First-principles data

DFT-PBE run on HfZrCN (R3m), -0.8% biaxial strain in the (0001) plane finished: calculated bandgap energy = 0.00 eV
SevenNet-0 (machine-learned potential) run on Sn2CuO3 (Cmm2) (remark: without LO-TO splitting) finished: top zone-centre optical mode = 484 1/cm
DFT-r2SCAN run on antifluorite K2Se (Fm-3m), +3% biaxial strain in the (001) plane (remark: doubtful) finished: mh* (harmonic average over directions) = 3.243 m_0
MACE-MPA-0+D3(BJ) (machine-learned potential) run on InGaS2 (R3m), on the lattice of InGaSe2 finished: min. optical phonon freq. at Γ (imag. as negative) = 59.24 1/cm
PBE+D3(BJ) run on InGaSSe (R3m), +0.8% biaxial strain in the (0001) plane finished: min. optical phonon freq. at Γ (imag. as negative) = 50.64 1/cm
DFT-r2SCAN run on AlBNSb (Cm, monoclinic), under uniaxial strain of -0.75% in the [010] direction finished: longest Sb–X distance (X = first-shell neighbor) = 2.254 angstrom, mean transverse strain ε_trans = 0.159 %
DFT (LDA) run on HfTi2CrN4 (P2/m, monoclinic), under biaxial strain of -0.8% in the (001) plane finished: magnetization M = 0.13 μB per atom
DFT-PBE run on ordered Ta0.5Nb0.5C (P-6m2, hexagonal), P-6m2-ordered, unlike-pair fraction 62% finished: D(E) averaged from about 0.4 eV below to about 0.4 eV above EF = 0.761 states/eV per atom, energy measured from that of the P-6m2 ordering with an unlike-pair fraction of 25% = -0.399 meV/atom
DFT-r2SCAN run on Y3CF5 (P-62m, hexagonal), pressure: 4 GPa finished: a-axis length = 6.437 angstrom, lattice parameter c = 3.433 angstrom, calculated density = 5.037 g/cm3, average distance from each atom to its closest neighbor = 2.271 angstrom, minimum first-shell coordination distance d_min of Y = 2.222 angstrom, longest Y–X distance (X = first-shell neighbor) = 2.267 angstrom
DFT-PBE run on In7PAs3Sb3 (Imm2, orthorhombic), under biaxial strain of -3% in the (001) plane finished: strain energy = 11.93 meV/atom, avg. in-plane stress (+ = tension) = -2.061 GPa
DFT-PBE run on alpha-quartz silica (remark: doubtful: it includes the strain energy of another functional's geometry) finished: structural energy difference relative to the Ima2 form = 3.83 meV/atom
PW91 run on Mg2Zn4SSe5 (P3m1), +0.8% biaxial strain in the (0001) plane finished: volume = 24.3 Å³/atom
DFT-r2SCAN run on Ru2PtNi (P3m1) finished: D(E) averaged from about 0.2 eV below to about 0.2 eV above EF = 1.194 states/eV per atom, mean carrier speed at the Fermi energy = 3.363 10⁵ m/s
DFT-PBE run on Al6Zr10O (P-31m, trigonal), biaxially strained by -3.6% in the (11-20) plane, cell otherwise fixed finished: average distance from each atom to its closest neighbor = 2.564 angstrom, minimum first-shell coordination distance d_min of Al = 2.787 angstrom, longest Al–X distance (X = first-shell neighbor) = 3.539 angstrom
DFT-PBEsol run on LaTaO4 (P2/c) finished: average La-site bond length (8 nearest neighbors) = 2.490 angstrom
DFT-r2SCAN run on WSnO5 (Pmn2_1, orthorhombic), under biaxial strain of -3% in the (010) plane finished: avg. in-plane stress (+ = tension) = -14.29 GPa
DFT (LDA) run on Ca3Ga2O5Cl2 (I4/mmm) finished: calculated smallest valence-to-conduction band gap at the same k-point = 3.656 eV
GW (G₀W₀@LDA) run on zirconia (P4_2/nmc, tetragonal) finished: calculated smallest valence-to-conduction band gap at the same k-point = 5.910 eV [experiment: ZrO2 (tetragonal, P42/nmc): smallest direct gap 5.87 eV (film, nanostructure, 5 nm layers in Al2O3 nanolaminate, Al2O3 absorption subtracted, optical transmission and reflection)]
DFT-PBEsol run on NiPdGe (P4/nmm, tetragonal) finished: volume = 13.3 Å³/atom
DFT (LDA) run on rock-salt titanium carbide (Fm-3m, cubic) finished: ΔEf = -1.00 eV atom⁻¹ [experiment: formation enthalpy -184.1 kJ/mol (298.15 K, oxygen bomb calorimetry)]
DFT-PBE run on L10 NiPt (P4/mmm) finished: D(E) averaged from about 0.2 eV below to about 0.2 eV above EF = 1.473 states/eV per atom, mean carrier speed at the Fermi energy = 3.271 10⁵ m/s, spin polarisation of the electronic states near the Fermi level = -52.83 %, highest spin moment of any atom = 0.711 μB, free-carrier plasma energy averaged over all directions = 6.907 eV, ωp (basal plane) = 7.043 eV [experiment: Ni0.5Pt0.5 (alloy, Fm-3m): ordered moment 0.28 μB (for Ni, magnetic diffuse neutron scattering)]
DFT-PBE run on SnZrSe4 (P-4m2, tetragonal), fixed ZrSnS4 cell finished: average distance from each atom to its closest neighbor = 2.589 angstrom, average Se-site bond length (2 nearest neighbors) = 2.589 angstrom
DFT (LDA) run on CsCl-type rhodium aluminide finished: D(E) averaged from about 0.2 eV below to about 0.2 eV above EF = 0.265 states/eV per atom, mean carrier speed at the Fermi energy = 5.736 10⁵ m/s, VRH shear modulus G = 99.18 GPa, isotropic Young's modulus in the Voigt–Reuss–Hill (VRH) scheme = 258.9 GPa, elastic constant C11 = 322.5 GPa, elastic constant C12 = 171.1 GPa
DFT-PBEsol run on HfAl2PbO6 (I-42m, tetragonal) finished: CBM effective mass = 1.00 m_0
DFT-PBEsol run on B4As3Sb (Cm, monoclinic), under biaxial strain of -1% in the (001) plane finished: a-axis length = 11.36 angstrom, b lattice parameter = 3.425 angstrom, lattice parameter c = 6.022 angstrom, calculated density = 5.606 g/cm3, average distance from each atom to its closest neighbor = 2.072 angstrom, minimum first-shell coordination distance d_min of B = 2.033 angstrom
DFT-PBE run on GeSb2Se4 (I-4m2) finished: ΔEf = -0.13 eV atom⁻¹
DFT-HSE06 run on TiO2 (P6222), -3% biaxial strain in the (11-20) plane finished: calculated bandgap energy = 5.11 eV [experiment: unstrained TiO2 (phase not stated): band gap 3.2 eV (bulk)]
DFT-PBE run on HfZnP2 (R3m, rhombohedral), pressure: 1 GPa finished: relative volume change = -1.531 %
PET-MAD-S 1.6 (machine-learned potential) run on ordered HgTe0.75Se0.25 (P-43m, cubic) finished: volume = 34.1 Å³/atom
PET-MAD-S 1.6+D3(BJ) (machine-learned potential) run on 21R-silicon carbide (R3m, rhombohedral), [11-20], [1-100] shear strain component = +4.5% finished: strain energy = 11.06 meV/atom, σ_shear = 7.849 GPa
DFT (LDA) run on InMo3Se3 (P6_3/m, hexagonal) finished: calculated density = 7.393 g/cm3, average distance from each atom to its closest neighbor = 2.672 angstrom, a-axis length = 8.630 angstrom, lattice parameter c = 4.455 angstrom, average Se-site bond length (4 nearest neighbors) = 2.625 angstrom [experiment: a = 8.88, c = 4.49 Å]
EAM (force field) run on Al2Cu4Pt (R3m, rhombohedral) finished: elastic constant C44 = 30.55 GPa, polycrystalline Poisson's ratio ν (Hill average) = 0.356, longitudinal wave speed cL in a polycrystal = 3.958 km s⁻¹, transverse elastic wave velocity in the polycrystal = 1.872 km s⁻¹, Debye temperature (elastic) = 263.8 K